compound & space group & case & theory & remark & result & experiment \\
\hline
Cs₂N₂F & C2/m, monoclinic & - & DFT-LDA & - & N(E) within ~0.2 eV of EF 0.493 states/eV per atom & - \\
C₈H₉NOS & P1̄, triclinic & pressurized to 1.5 GPa & r2SCAN+D3(BJ) & - & computed minimum vertical band gap 3.625 eV & - \\
Hf₂Cu₂GeSiAs₂ & P4̄m2, tetragonal & - & PET-OMat-S (machine-learned potential) & - & ΔHf -0.5 eV atom⁻¹ & - \\
NpSi₃ & P4/mmm, tetragonal & (001) plane strained biaxially by +2.4% & HSE06 hybrid DFT & - & N(E) within ~0.4 eV of EF 0.419 states/eV per atom; highest spin moment of any atom 3.258 Bohr magnetons; strain energy Es 12.85 meV/atom; mean in-plane stress (negative in compression) 4.458 GPa & - \\
C₅H₅FIN & P2₁/m, monoclinic & - & HSE06+D3 & doubtful & harmonic average of the effective mass of holes over crystal directions 2.370 m_0 & - \\
RuAgF₆ & R3̄, rhombohedral & +2.4% [0001] uniaxial strain, lateral dimensions fixed & r2SCAN meta-GGA & doubtful & harmonic average of the effective mass of holes over crystal directions 1.477 m_0 & - \\
RuCu₃Al₄ & P4/mmm, tetragonal & - & DFT (PBEsol) & - & ΔHf -0.3 eV atom⁻¹ & - \\
Pb₃Zn₂Te₅ & R3̄m, rhombohedral & - & PET-OMat-S (machine-learned potential) & - & volume per atom 31 Å3/atom & - \\
PtSn₂Nb₂S₁₀ & P3̄m1, trigonal & - & PBEsol+DMFT & - & largest long-lived d-shell local moment in the paramagnetic state 0.241 Bohr magnetons; max. d-shell μ_inst 1.687 Bohr magnetons; m*/m_band 1.173 & - \\
ZrSi2-type HfGe₂ & - & - & r2SCAN meta-GGA & - & volume per atom 18 Å3/atom & volume = 18.03 Å³/atom (diffraction) \\
MoWTe4 & P-6m2 & - & r2SCAN+rVV10 & doubtful & harmonic average of the effective mass of holes over crystal directions 1.288 m_0 & - \\
NaSrSnBiO₆ & F4̄3m, cubic & - & MS0 & - & volume per atom 14 Å3/atom & - \\
Cd₂MgSSe₂ & P3̄m1, trigonal & - & PET-OMAD-S (machine-learned potential) & - & Hill shear modulus 34.39 GPa; E_Hill 88.36 GPa; C11 113.0 GPa; C12 43.43 GPa; C13 48.37 GPa; C33 109.5 GPa & - \\
YPd₅Se & P4/mmm, tetragonal & - & revTPSS & - & N(E) within ~0.2 eV of EF 0.451 states/eV per atom & - \\
AlGaSSe₂ & Cc, monoclinic & - & DFT (PBEsol) & - & ΔHf -0.7 eV atom⁻¹ & - \\
Cr₂Ni₃ & I4/mmm, tetragonal & lattice fixed to that of Cr₂Rh₃ & DFT (PBEsol) & - & average nearest-neighbour interatomic distance 2.557 Å; avg. NN distance at the Ni site (12 neighbors) 2.626 Å & - \\